K2ZrF6 (C2/c): calculated and measured properties

Density
- calculated, DFT (PBEsol): 3.67 g/cm³
- calculated, r2SCAN+rVV10: 3.73 g/cm³
- calculated, DFT (PBE): 3.42 g/cm³
- calculated, HSE06 hybrid DFT: 3.533 g/cm³
- calculated, r2SCAN meta-GGA: 3.64 g/cm³
- measured: 3.48 g/cm³ (monoclinic, 293 K)
- measured: 3.58 g/cm³ (monoclinic)

Volume
- calculated, SevenNet-l3i5 (machine-learned potential): 15.28 Å³/atom
- calculated, DFT (PBEsol): 14.38 Å³/atom
- calculated, r2SCAN+rVV10: 14.03 Å³/atom
- calculated, PET-MAD-S 1.6 (machine-learned potential): 14.31 Å³/atom
- calculated, HSE06 hybrid DFT: 14.8 Å³/atom
- calculated, r2SCAN meta-GGA: 14.37 Å³/atom
- calculated, r2SCAN+SOC: 14.37 Å³/atom
- calculated, DFT (PBE): 15.27 Å³/atom
- measured: 14.49 Å³/atom (295 K, diffraction)